DFT results

1. HfVO4 (space group P-42_1m, No. 113), lattice fixed to that of HfNbO4: mBEEF (remark: doubtful: the cell isn't fully relaxed) calculated E_gap 0.0 eV
2. Tl2NbO3F (space group I4mm, No. 107): hybrid DFT (HSE06) calculated E_gap 3.1 eV
3. hexagonal WSi2 (space group P6222), -0.8% uniaxial strain along [1-100]: DFT-PBEsol calculated E_gap 0.0 eV [experiment: WSi2 (hexagonal, P6222): band gap 0.4 eV (film, thermal gap from intrinsic region above 800 K, metastable phase, sheet resistivity vs temperature)]
4. PtV2Se6 (space group C2/m, No. 12), spin polarisation off: HSE06+D3(BJ) calculated E_gap 0.0 eV
5. VSnO2 (space group R-3m): PBEsol+DMFT calculated E_gap 0.0 eV
6. zircon LuVO4, +3% (001) biaxial strain, out-of-plane dimension fixed: LAK calculated E_gap 3.5 eV [experiment: unstrained LuVO4 (I41/amd): band gap 3.8 eV (single crystal)]
7. AgCu2PTe4 (space group P1, No. 1): DFT (r2SCAN) calculated E_gap 0.0 eV
8. MgBe2Zn2S5 (space group R3m, No. 160), R3m configuration, 30% heteroatomic pairs: hybrid DFT (HSE06) calculated E_gap 3.9 eV
9. TiNi4Sn3 (space group I4/mmm, No. 139): BEEF-vdW calculated E_gap 0.0 eV
10. ordered GeS0.4Se1.6 (space group C2/m, No. 12), lattice fixed to that of Sn5S2Se8: hybrid DFT (HSE06) calculated E_gap 0.6 eV
11. kesterite MgCu2SnSe4: hybrid DFT (HSE06) calculated E_gap 1.0 eV
12. Hf4SnS4Se6 (space group P3m1, No. 156), ε_[1-100] = +3%, uniaxial: LC-ωPBE calculated E_gap 5.4 eV
13. Ta2NbMo3 (space group I4/mmm, No. 139), I4/mmm configuration, 67% heteroatomic pairs: DFT (LDA) calculated E_gap 0.0 eV
14. HfPdCu (space group I4mm), -1% biaxial strain in the (110) plane: WC calculated E_gap 0.0 eV
15. Sr2IrPtGa4 (space group Amm2, No. 38), +1.5% (001) biaxial strain: DFT-PBEsol calculated E_gap 0.0 eV
16. Al5InP2As4 (space group P3m1, No. 156), ε = +2% along [1-100], all other strain components zero: vdW-DF-C09 calculated E_gap 0.8 eV
17. Ba2IrO4 (space group I4/mmm, No. 139), -2% (001) biaxial strain: MN15-L calculated E_gap 0.0 eV [experiment: Ba2IrO4 (I4/mmm): band gap 0.11 eV (film, 295 K, optical absorption edge)]
18. Hf2VS4Te2 (space group P3m1): r2SCAN+D3(BJ) calculated E_gap 0.0 eV
19. Mg3Cd4Se7 (space group R3m, No. 160), lattice fixed to that of Mg3Zn4Se7: hybrid DFT (HSE06) calculated E_gap 2.1 eV
20. Ti3Ru2Al (space group P4/mmm), on the lattice of Ti3Cu2Al: vdW-DF-cx calculated E_gap 0.0 eV
21. C10H10Br4N2Pt (space group C2/m, No. 12): HISS calculated E_gap 2.3 eV
22. CrPd8 (space group I4/mmm, No. 139), AFM, alternating (101) planes: DFT (r2SCAN) calculated E_gap 0.0 eV
23. VHg (space group Pm-3m, No. 221): DFT (r2SCAN) (remark: not the ground state) calculated E_gap 0.0 eV
24. Li4Nb4SO7 (space group Cm, No. 8), +1.5% (001) biaxial strain: hybrid DFT (HSE06) calculated E_gap 2.1 eV
25. LaY5Sc2O12 (space group P1, No. 1): HLE16 (remark: doubtful) calculated E_gap 2.8 eV
26. CsRbMg2SbP (space group P-3m1): hybrid DFT (HSE06) calculated E_gap 1.2 eV
27. Rb2UO4 (space group I4/mmm, No. 139): HISS+SOC calculated E_gap 4.0 eV
28. Cd4Hf3SnO12 (space group P-1), +3% uniaxial strain along [001]: DFT (r2SCAN) calculated E_gap 2.7 eV
29. In2Zn2O5 (space group P-3m1), on the lattice of Sc2Zn2O5: hybrid DFT (HSE06) calculated E_gap 2.5 eV [experiment: In2Zn2O5 (phase not stated): band gap 2.9 eV (3.6e+20 carriers per cm³)]
30. CdGeTeO6 (space group P-31c, No. 163): DFT (r2SCAN) calculated E_gap 2.7 eV
31. YVIr2Sb2 (space group Pmn2_1, No. 31): DFT-PBEsol calculated E_gap 0.3 eV
32. CoNiCu3 (space group Imm2, No. 44): r2SCAN+rVV10 calculated E_gap 0.0 eV